wurtzite aluminum nitride, (101̄0) slab, film 5.4 angstroms in thickness / HSE06@PBE / computed minimum direct band gap: 3.822 eV [expt.: bulk AlN (wurtzite, P63mc): band gap = 6.2 eV (300 K, direct)]
RhCo in Pmmn / LDA / volume: 11.8 Å^3/atom
alpha-quartz silica in P3₂21 / LDA / volume: 11.4 Å^3/atom [expt.: volume = 12.55 Å³/atom (diffraction)]
Bi₃SbS₂Te₄, 2D sheet / HSEsol (remark: doubtful) / electron affinity χ: 4.38 eV